First-principles data

Formula	Space group	System	expt.	Theory	Remark	Result
Cu2InGaO4	P-3m1, No. 164	neutral vacant Ga site, simulation box of 32 atoms	-	GGA-PBEsol	-	total spin moment per cell 2.999 μ_B; largest atomic spin magnetic moment 0.218 μ_B
Ba4Pt2LiAuAs4	Imm2, No. 44	-	-	GGA-PBEsol	-	calculated E_gap 0.00 eV
face-centered cubic platinum	-	neutral single vacancy, simulation box of 27 atoms	-	optB86b-vdW	-	electronic density of states near the Fermi level (within about 0.4 eV) 1.420 states/eV per atom
Ti2NiSn	Ama2, No. 40	(100) surface plane, t_film = 9.1 Å	-	r²SCAN	-	surface energy σ 1.29 J/m²
NbIrGe	Pnma, No. 62	(010) surface plane, t_film = 7.8 Å	-	GGA-PBE	-	nearest-neighbor distance averaged over all atoms 2.520 Å; vertical distance between the film's topmost and bottommost nuclei 6.835 Å; minimum interatomic distance 2.434 Å
ordered NiGe0.5Si0.5	P21/m, No. 11	(010) surface plane, t_film = 3.4 Å	-	GGA-PBE	-	nearest-neighbor distance averaged over all atoms 2.259 Å; vertical distance between the film's topmost and bottommost nuclei 3.101 Å; minimum interatomic distance 2.218 Å
ordered Ge0.5Sn0.5C	R3m, No. 160	-	-	GGA-PBE	-	unit-cell edge length a 3.423 Å; length of lattice vector c 17.52 Å; crystal density 6.035 g cm⁻³; nearest-neighbor distance averaged over all atoms 1.842 Å; minimum interatomic distance 1.547 Å
Y2ZnS4 thiospinel	-	-	-	GGA-PBEsol	-	Voigt–Reuss–Hill shear modulus 29.78 GPa; Young's modulus (Voigt–Reuss–Hill average) 78.63 GPa; elastic stiffness coefficient c11 105.5 GPa; elastic stiffness coefficient c12 56.51 GPa; elastic stiffness coefficient c44 33.92 GPa; polycrystalline Poisson's ratio ν (Hill average) 0.320
MgSn2Ge3O6	Pmm2, No. 25	-	-	r²SCAN	-	hole effective mass mh* harmonically averaged over directions 0.779 m₀
FeCoB2	Amm2, No. 38	-	-	SevenNet-l3i5 (machine-learned potential)	without LO-TO splitting	ω_max(Γ) 647 cm⁻¹
Bi2Sb2Se3Te3	Pm, No. 6	2D sheet, layer count 1	-	HSEsol	-	calculated Eg^dir 1.558 eV
quartz-type germania	-	Br substituting for O, 1 out of 18	-	GGA-PBE	-	unit-cell edge length a 5.161 Å; length of lattice vector c 5.902 Å; average distance from the dopant site to its 2 nearest neighbors 2.461 Å; lattice volume change on a per-atom basis 9.679 %
lithium gallate	Pna21, No. 33	(100) surface plane, t_film = 8.1 Å	-	GGA-PBEsol	-	ionization energy 5.77 eV
ε-Ti2N	P42/mnm	-	volume 12.37 Å³/atom (diffraction)	r²SCAN	-	cell volume per atom 12.3 Å³ per atom
paraguanajuatite (bismuth(III) selenide)	-	2D sheet, 3-layer stack	-	rev-vdW-DF2	-	effective mass of electrons 0.10 m₀
PdPtGe	P1, No. 1	-	-	r²SCAN	-	unit-cell edge length a 3.623 Å; cell parameter along the b axis 6.581 Å; length of lattice vector c 6.616 Å
Cd4HgSSe4	R3m, No. 160	(11-20) surface plane, t_film = 8.6 Å	-	GGA-PBE	-	calculated E_gap 1.31 eV
monoclinic CoGe	C2/m	(100) surface, 17.1 Å film	-	SevenNet-l3i5 (machine-learned potential)	-	surface energy σ 1.60 J/m²
K2CdSe2O6	R-3m, No. 166	Al substituting for Se, 1 out of 8	-	SevenNet-l3i5 (machine-learned potential)	-	ΔE_sub -2.55 eV
indium arsenide	I-4m2, No. 119	P substituting for As, (001)-oriented, in-plane biaxial strain of -3%, 1 of 16 sites doped	-	PBE+D3	-	calculated energy separation between the highest filled and lowest empty states 0.000 eV
CoNiSi4	C2/m	(001) surface, 19.3 Å film	-	GGA-PBEsol	-	nearest-neighbor distance averaged over all atoms 2.287 Å; vertical distance between the film's topmost and bottommost nuclei 18.35 Å; minimum interatomic distance 2.246 Å
ZrSeS2	Pm	sheet, 1 layer	-	r²SCAN+rVV10	doubtful	ionization energy 5.99 eV
NaLuO2	I41/amd, No. 141	(001) surface plane, t_film = 5.0 Å	-	GGA-PBE	-	CBM depth below vacuum 1.72 eV
SnSi2	I4/mmm, No. 139	neutral vacant Sn site, Sn-rich case, periodic cell with 27 atoms	-	DFT-LDA	doubtful: it includes the strain energy of another functional's geometry	ΔEf 0.90 eV